r²SCAN+rVV10 shifted to the HSE06 gap run on Cd3Cl8Zn in #166 finished: static refractive index n(0) = 1.85, electronic dielectric constant = 3.43, refractive index at 589 nm = 1.88, Δn(λ → ∞) = 0.044, Δn at 589 nm = 0.047, Abbe number = 39
r²SCAN shifted to the HSE06 gap run on orthorhombic LaScO3 in Pnma finished: static refractive index n(0) = 2.04, electronic dielectric constant = 4.17, refractive index at 589 nm = 2.08, Δn(λ → ∞) = 0.034, Δn at 589 nm = 0.036, Abbe number = 42 [measured: LaScO3 (Pnma): refractive index 2.11 (film, ellipsometry at 400 nm)]
r²SCAN shifted to the HSE06 gap + SOC run on Br2IK3 in #164 finished: static refractive index n(0) = 1.66, electronic dielectric constant = 2.75, refractive index at 589 nm = 1.69, Δn(λ → ∞) = 0.002, Δn at 589 nm = 0.003, Abbe number = 32
r²SCAN+U shifted to the HSE06 gap run on AgMnO8P2 in #12 finished: static refractive index n(0) = 2.17, electronic dielectric constant = 4.71, refractive index at 589 nm = 2.51, Δn(λ → ∞) = 0.277, Δn at 589 nm = 0.591, optical absorption edge at 1 μm⁻¹ (direct transitions only) = 2.13 eV
r²SCAN+rVV10 shifted to the HSE06 gap run on Cs3Pr2PmS6 in C2/m finished: static refractive index n(0) = 2.18, electronic dielectric constant = 4.74, refractive index at 589 nm = 2.29, Δn(λ → ∞) = 0.078, Δn at 589 nm = 0.100, Abbe number = 13
r²SCAN+rVV10 shifted to the HSE06 gap run on C6H14MgN8O14 in #2 finished: static refractive index n(0) = 1.76, electronic dielectric constant = 3.11, refractive index at 589 nm = 1.84, Δn(λ → ∞) = 0.460, Δn at 589 nm = 0.548, Abbe number = 12
r²SCAN+rVV10 shifted to the HSE06 gap run on S3Ti in #11 finished: static refractive index n(0) = 3.11, electronic dielectric constant = 9.67, refractive index at 589 nm = 3.15, Δn(λ → ∞) = 0.439, Δn at 589 nm = 0.924, optical absorption edge at 1 μm⁻¹ (direct transitions only) = 1.63 eV
r²SCAN shifted to the HSE06 gap run on AgNbO6Te in #163 finished: static refractive index n(0) = 2.11, electronic dielectric constant = 4.44, refractive index at 589 nm = 2.24, Δn(λ → ∞) = 0.152, Δn at 589 nm = 0.219, optical absorption edge at 1 μm⁻¹ (direct transitions only) = 2.23 eV